Simulation summary

With SCAN, we obtain for B2 YAu in Pm-3m an average volume per atom of 23 Å³/atom. Measurements on YAu (Pm-3m) find a volume of 22.54 Å³/atom (diffraction).
With optB88-vdW, we obtain for alpha-Na2IrO3 a heat of formation of -1.4 eV/atom.
With PET-OMAD, harmonic, on a structure that the potential relaxed and DFT didn't, we obtain for trigonal Li2ZrF6 (remark: without LO-TO splitting) a highest phonon wavenumber at q = 0 (without LO–TO splitting) of 566 1/cm.
With r²SCAN+D3, we obtain for GdScS3 in Pnma a spin moment per Gd atom of 6.97 μB.
Calculations on zero-dimensional perovskite Cs4PbBr6 in R-3c with PBE0 yield a highest Γ-point phonon frequency including LO-TO splitting of 124 1/cm.
With MS2, we obtain for Re2C in P6_3/mmc an elastic stiffness c33 of 1007 GPa, an elastic stiffness c44 of 274 GPa and an elastic stiffness c66 of 267 GPa.
With r²SCAN, we obtain for Ca3Cr2Si3O12 in Ia-3d an elastic stiffness c33 of 311 GPa, an elastic stiffness c44 of 86.1 GPa and an elastic stiffness c66 of 86.1 GPa. In the lab, it shows a C44 of 84 GPa (uvarovite, garnet, single crystal, 298 K).
With PBE+D3, we obtain for scheelite-type NaIO4 an average volume per atom of 14 Å³/atom. When NaIO4 (I41/a) is measured, the volume is 14.18 Å³/atom (diffraction).
With HSE06, we obtain for ErBiW2O9 in Pnma a heat of formation of -2.3 eV/atom.
Calculations on rock-salt KCl in Fm-3m with HSE06+D3 (remark: of the electrons alone, at long wavelengths) yield an index of refraction (n) of 1.50 and a birefringence magnitude of 0.000. When it is measured, the refractive index is 1.46 (at 10600 nm).
With RPBE, we obtain for Sm2O3 in C2/m an average volume per atom of 16 Å³/atom. Experimentally, it has a volume of 14.97 Å³/atom (diffraction).
Calculations on 1T-TiTe2 in P-3m1 with revTPSS yield a heat of formation of -0.7 eV/atom. Experimentally, it has a formation enthalpy of -50.9 kcal/mol.
With r²SCAN-L, we obtain for NbNi3 in Pmmn an average volume per atom of 12 Å³/atom. In experiments on it, the volume is 12.44 Å³/atom (diffraction).
Calculations on chalcopyrite CdGeP2 in I-42d with PBE yield a lattice constant a of 5.802 Å and a length of lattice vector c of 10.975 Å. Experimentally, it has a = 5.741, c = 10.775 Å.
Calculations on B2 ScRu in Pm-3m with PET-OMATPES (a learned potential that was trained on r²SCAN), at its own relaxed structure and not DFT's yield a heat of formation of -0.6 eV/atom. In experiments on ScRu (Pm-3m), the formation enthalpy is -89 kJ/mol (give or take 0.023, by direct synthesis calorimetry).
With vdW-DF2, we obtain for orthoferrite SmFeO3 (remark: 4f moments left out) a spin moment per Fe atom of 3.55 μB. Experimentally, it has an ordered moment of 3.692 μB (single crystal, for Fe, single-crystal neutron diffraction at 300 K).
Calculations on LaNiC2 in Amm2 with optB86b-vdW yield a lattice constant a of 3.960 Å, a lattice constant b of 4.549 Å and a length of lattice vector c of 6.113 Å. Experimentally, it has a = 3.957, b = 4.561, c = 6.199 Å (orthorhombic CeNiC2 type, 300 K, neutron powder diffraction, on the paper's own axes).
Calculations on CuH in P63mc with PBE0 yield a computed direct band gap of 3.09 eV.
With PBE+D3, we obtain for wolframite InTaO4 in P2/c a bulk modulus B_0 of 173 GPa. In experiments on InTaO4 (P2/c), the bulk modulus is 179 GPa (powder, X-ray diffraction under pressure).
With PBEsol, we obtain for Ti2GaN in P63/mmc a shear modulus (isotropic average) of 118 GPa, an orientation-averaged Young's modulus of 287 GPa, an isotropic Poisson ratio ν of 0.221, an elastic stiffness c11 of 323 GPa, an elastic stiffness c12 of 87.2 GPa and an elastic stiffness c13 of 106 GPa.
With BEEF-vdW, we obtain for spinel ZnCr2S4 in Fd-3m a heat of formation of -0.8 eV/atom.
With PBEsol, we obtain for delafossite AgGaO2 in R-3m an average volume per atom of 12 Å³/atom. As measured, AgGaO2 (Pna21) has a volume of 13.59 Å³/atom (293 K, diffraction).
With r²SCAN+rVV10, we obtain for half-Heusler HfCoSb a shear modulus (isotropic average) of 93.9 GPa, an orientation-averaged Young's modulus of 235 GPa, an isotropic Poisson ratio ν of 0.251, an elastic stiffness c11 of 310 GPa, an elastic stiffness c12 of 81.4 GPa and an elastic stiffness c13 of 81.4 GPa. In experiments on it, the Young's modulus is 192 GPa (half-Heusler, polycrystal, PEM).
Calculations on brucite (Mg(OH)2) with PBEsol (remark: of the electrons alone, at long wavelengths) yield an index of refraction (n) of 1.65 and a birefringence magnitude of 0.0126. Experiment gives it a refractive index of 1.566 (brucite, at 589 nm) and a size of the birefringence of 0.02 (brucite, single crystal, at 589 nm).